Simulation summary

Task: estimate the DFT-PBE result for hafnium zirconium sulfide (Hf2ZrS6) (space group C2/m, monoclinic).
Answer: calculated min. direct gap 1.006 eV

Task: estimate the HSE06@PBE result for hafnium oxide(100) (space group P4_2/nmc, tetragonal) (thickness t = 7.2 Å).
Answer: calculated min. direct gap 5.533 eV
Measurements on bulk HfO2 (phase not stated) find a smallest direct gap of 5.9 eV.

Task: estimate the DFT-PBE result for Al2GeSiO7(010) (space group Cm, monoclinic) (thickness t = 11.8 Å).
Answer: calculated min. direct gap 2.923 eV

Q: What does HSE06@PBE give for KO3Cl phase II?
A: The calculated min. direct gap is 6.725 eV.
In the lab, KO3Cl (P21/m) shows a band gap of 8.0 eV (reflection and photoemission yield spectra).

Q: What does RPBE+D3 give for InBi2SbTe6 (space group Pm, monoclinic)?
A: The calculated min. direct gap is 0.585 eV.

Q: What does HSE06@PBE give for the (11-20) surface of Ga2AlP3 (space group P3m1) (3.9 Å film)?
A: The calculated min. direct gap is 2.894 eV.

Q: What does DFT (LDA) give for cuprite-type silver oxide(111) (thickness t = 10.7 Å)?
A: The calculated min. direct gap is 0.441 eV.
Experiment gives bulk Ag2O (Pn-3m) a band gap of 1.2 eV.

Q: What does DFT-PBEsol give for HZO(010) (space group P2_1/m, monoclinic) (thickness t = 3.6 Å)?
A: The calculated min. direct gap is 3.762 eV.

Q: What does DFT-PBEsol give for the (0001) facet of scandium indium oxide (ScInO3) (space group R-3, rhombohedral) (thickness t = 19.2 Å)?
A: The calculated min. direct gap is 2.985 eV.

Q: What does HSEsol give for tungsten molybdenum silicide (W2MoSi6) (space group C222, orthorhombic)?
A: The calculated min. direct gap is 1.021 eV.

Task: estimate the DFT (LDA) result for a 2D slab of orthorhombic germanium selenide (3 ML).
Answer: calculated min. direct gap 0.834 eV
Experimentally, GeSe (Pnma) has a smallest direct gap of 1.52 eV (nanostructure, 4 layers, diffuse reflectance).

Task: estimate the HSE06@PBE result for In2SeS (space group P3m1).
Answer: calculated min. direct gap 1.117 eV